Calculated properties

[PET-OMat-S (machine-learned potential)] AuAgI2 (gold silver iodide) in R3m, #160: shear modulus (Hill average) = 6.21 GPa, Young's modulus (Hill average) = 17.46 GPa, elastic constant C11 = 43.19 GPa, elastic constant C12 = 28.24 GPa, elastic constant C13 = 22.63 GPa, elastic constant C33 = 42.99 GPa
[DFT (PBEsol)] AlAs2Ga2N in Imm2, #44 (remark: doubtful): shear modulus (Hill average) = 48.93 GPa, Young's modulus (Hill average) = 124.9 GPa, Poisson's ratio (Hill average) = 0.276, Vickers hardness (empirical estimate) = 7.389 GPa, longitudinal speed of sound in a polycrystal = 5.581 km/s, transverse speed of sound in a polycrystal = 3.105 km/s
[DFT (PBEsol)] cubic perovskite SrCrO3 in Pm-3m: shear modulus (Hill average) = 113.0 GPa, Young's modulus (Hill average) = 283.7 GPa, largest spin moment on one atom = 1.549 μB, Poisson's ratio (Hill average) = 0.256, longitudinal speed of sound in a polycrystal = 7.738 km/s, transverse speed of sound in a polycrystal = 4.434 km/s [measured: SrCrO3 (tetragonal perovskite, P4/mmm): ordered moment = 0.8 μB (for Cr, minority tetragonal phase)]
[DFT (PBE)] cubic germanium selenide: shear modulus (Hill average) = 44.37 GPa, Young's modulus (Hill average) = 106.3 GPa, elastic constant C11 = 160.6 GPa, elastic constant C12 = 7.77 GPa, elastic constant C44 = 30.34 GPa, Poisson's ratio (Hill average) = 0.198
[SevenNet-l3i5 (machine-learned potential)] Au in Fm-3m: shear modulus (Hill average) = 9.85 GPa, Young's modulus (Hill average) = 28.87 GPa, elastic constant C11 = 154.2 GPa, elastic constant C12 = 131.5 GPa, elastic constant C44 = 8.96 GPa [measured: shear modulus = 27.9 GPa (fcc), Young's modulus = 77 GPa (293 K), C11 = 186 GPa (fcc), C12 = 163.1 GPa (fcc, 300 K), C44 = 42 GPa (cubic, single crystal, 296.5 K)]
[PET-OMAD-S (machine-learned potential)] Pb2ZnS2Se in P3m1: shear modulus (Hill average) = 16.73 GPa, Young's modulus (Hill average) = 46.04 GPa, elastic constant C11 = 73.79 GPa, elastic constant C12 = 56.89 GPa, elastic constant C13 = 47.53 GPa, elastic constant C33 = 109.5 GPa
[SevenNet-l3i5 (machine-learned potential)] CNbSiTi in R3m, #160: shear modulus (Hill average) = 68.79 GPa, Young's modulus (Hill average) = 180.1 GPa, elastic constant C11 = 238.3 GPa, elastic constant C12 = 89.09 GPa, elastic constant C13 = 127.6 GPa, elastic constant C33 = 257.5 GPa
[DFT (PBEsol)] ordered GaAs0.75P0.25 in P-43m, #215: shear modulus (Hill average) = 45.48 GPa, Young's modulus (Hill average) = 113.0 GPa, elastic constant C11 = 115.5 GPa, elastic constant C12 = 51.69 GPa, elastic constant C44 = 57.68 GPa
[MACE-MPA-0 (machine-learned potential)] Ta-Co compound TaCo3 in Pm-3m, #221, on the lattice of TaRu3: shear modulus (Hill average) = 50.28 GPa, Young's modulus (Hill average) = 120.2 GPa, elastic constant C11 = 118.7 GPa, elastic constant C12 = 39.27 GPa, elastic constant C44 = 58.89 GPa, Poisson's ratio (Hill average) = 0.195
[DFT (PBEsol)] Ga2InAlSb4 in P3m1 (remark: doubtful): shear modulus (Hill average) = 21.09 GPa, Young's modulus (Hill average) = 55.31 GPa, elastic constant C11 = 75.16 GPa, elastic constant C12 = 42.78 GPa, elastic constant C13 = 26.03 GPa, elastic constant C33 = 99.95 GPa
[DFT (PBEsol)] zinc-blende cadmium selenide in F-43m, #216: shear modulus (Hill average) = 15.72 GPa, Young's modulus (Hill average) = 42.90 GPa, elastic constant C11 = 64.69 GPa, elastic constant C12 = 46.79 GPa, elastic constant C44 = 22.92 GPa [measured: CdSe (F-43m): Young's modulus = 53 GPa (film, on GaSb (211)B substrate, nanoindentation); CdSe (P63mc): shear modulus = 15.29 GPa (polycrystal, 295 K, from pulse-echo speeds of sound)]
[PET-OMAD-S (machine-learned potential)] LaSc2AlN4 (lanthanum scandium aluminum nitride) in P2/m, #10, on the lattice of YSc2AlN4: shear modulus (Hill average) = 79.53 GPa, Young's modulus (Hill average) = 212.4 GPa, Poisson's ratio (Hill average) = 0.335, longitudinal speed of sound in a polycrystal = 7.505 km/s, transverse speed of sound in a polycrystal = 3.737 km/s, elastic Debye temperature = 555.2 K